Computed values

## Cl2 Fr4 O1(100) (I4/mmm), film 8.7 angstroms in thickness
N12 results
remark: doubtful: it includes the strain energy of another functional's geometry
surface energy per unit area: 0.1 J/m²

## magnesium cadmium zinc sulfide (Mg3Cd2Zn3S8) (Pm), In_{Mg} defect (site 3 of 3), site fraction 1/6
HSE06 results
calculated energy gap between occupied and unoccupied states: 0.000 eV

## Ti2Pt2InSb (I-42d)
HLE16 results
calculated largest spacing between adjacent energy levels near the Fermi level: 0.476 eV
calculated energy gap between occupied and unoccupied states: 0.476 eV

## Nb1 S3 Se3 Ta3 (Pm)
BEEF-vdW results
calculated band gap: 0.0 eV

## intermetallic Hf2MnRh, thin (110)-oriented layer, film thickness ~9 Å
PBEsol results
density of states within about 0.2 eV of the Fermi energy: 0.814 states/eV per atom
DOS spin polarization near EF: -46.29 %
largest local spin magnetic moment μ_spin: 2.380 μ_B

## scandium hafnium boride (Sc2HfB6) (P6/mmm), neutral V_{B} defect, 27-atom cell, μi = μi(pure element)
PET-MAD-S 1.6 (machine-learned potential) results
defect formation enthalpy ΔHf: 3.0 eV

## S1 Se3 Te1 Zn5 (Cm), neutral Te_{Se} defect (site 2 of 3), 30-atom cell, μi = μi(pure element)
PET-MAD-S 1.6+D3(BJ) (machine-learned potential) results
defect formation enthalpy ΔHf: 0.7 eV

## Br4 Nb1 O1 Tl1 (C2), 2D slab, 2 monolayers
HSE06 results
electron affinity χ: 5.2 eV

## potassium copper niobium selenide (KCu2NbSe4) (Pm)
HSE06 results
cell length a: 5.734 Å
unit cell dimension b: 7.832 Å
length of lattice vector c: 10.06 Å

## Rb2Cs2Au8As3P (C222)
PBEsol results
remark: doubtful
real part of the complex refractive index at 589 nm: 2.809

## intermetallic Sr2Pt4PdGa3 (P-4m2), neutral V_{Pt} defect (site 3 of 3), 30-atom cell, μi = μi(pure element)
r2SCAN results
defect formation enthalpy ΔHf: 0.9 eV

## Al4 As1 Ga1 P4 (Imm2)
r2SCAN results
remark: doubtful
CBM effective mass: 0.33 m0

## Pt1 S2 Sn1 Te2 (Imm2)
PET-OMat-S (machine-learned potential) results
volume per atom: 27 Å3/atom

## silver gold cadmium oxide (AgAu3Cd2O8) (P-1)
HSE06 results
average distance from Au to its 4 nearest neighbors: 1.990 Å

## Ni2Cu13 (P-1), (001) surface, 13.9 Å film
HISS results
density of states within about 0.2 eV of the Fermi energy: 0.251 states/eV per atom

## magnesium zinc oxide (Mg2ZnO3) (Cmmm), (010) face, film 12.7 angstroms in thickness
HSE06 results
calculated lowest direct band-gap energy E_dir: 4.553 eV

## iridium zinc boride (Ir2Zn2B) (P4/mbm), (100) face, film 11.3 angstroms in thickness
PET-OMat-S (machine-learned potential) results
surface energy per unit area: 2.2 J/m²

## SrPtGa (P-6m2)
PBEsol results
volume per atom: 23 Å3/atom

## intermetallic Y3Zn2Ga4 (C2/m), Zr_{Y} defect (site 2 of 2), site fraction 1/9
LDA results
density of states within about 0.4 eV of the Fermi energy: 0.487 states/eV per atom

## LiNbO3-type magnesium titanate
rigid-ion Morse (force field) results
remark: without LO-TO splitting
highest-frequency Γ mode without LO–TO splitting: 822 cm^-1
experimental value: MgTiO3 (R-3): highest zone-centre phonon = 714 cm⁻¹ (powder, 293 K, Raman spectroscopy)

## intermetallic Sc2AgAuAl2 (P3)
HISS results
density of states within about 0.4 eV of the Fermi energy: 0.206 states/eV per atom

## intermetallic Mg5In6Ga (Immm)
HSE06 results
density of states within about 0.4 eV of the Fermi energy: 0.353 states/eV per atom

## Mg2Rh2Zn (P4/mbm)
PET-OMat-S (machine-learned potential) results
elastic stiffness constant C44: 45.60 GPa
Poisson's ratio (Voigt–Reuss–Hill average): 0.312
polycrystalline longitudinal sound velocity: 4.899 km s⁻¹
polycrystalline shear wave velocity: 2.559 km s⁻¹
θD from elastic constants: 334.4 K

## Ti2WMoS8 (Imm2), neutral W-on-Ti antisite, 24-atom cell, from the pure elements
rVV10 results
defect formation enthalpy ΔHf: 1.7 eV

## platinum iron oxide (PtFeO2) (R-3m), (11-20) face, film 8.3 angstroms in thickness
HSE06 results
calculated band gap: 0.0 eV

## intermetallic YSc2Rh3 (P4/mmm), neutral V_{Rh} defect (13-fold site), simulation box of 24 atoms
PBEsol results
density of states within about 0.4 eV of the Fermi energy: 0.522 states/eV per atom

## intermetallic NbV4Pt5 (P4/mmm)
PBEsol results
formation enthalpy: -0.6 eV/atom

## scandium telluride (Sc3Te4) (C2/m)
PET-MAD-S 1.6 (machine-learned potential) results
wavenumber of the lowest-lying optical phonon at the Brillouin zone centre (negative if imaginary): 74.25 cm^-1

## intermetallic Y2ZrIr3(10-10) (P6_3/mmc), film 14.6 angstroms in thickness
HSEsol results
density of states within about 0.2 eV of the Fermi energy: 0.448 states/eV per atom

## Hf2ZrCrN4 (Pmmm)
r²SCAN+rVV10 results
density of states within about 0.4 eV of the Fermi energy: 0.307 states/eV per atom
DOS spin polarization near EF: 9.13 %
largest local spin magnetic moment μ_spin: 2.732 μ_B

## zircon-type hafnium silicate, K_{Hf} defect, site fraction 1/8
LDA results
remark: doubtful: it includes the strain energy of another functional's geometry
substitutional energy: 14.7 eV

## intermetallic V2RhPd2 (I4/mmm)
PBEsol results
bulk elastic modulus: 229 GPa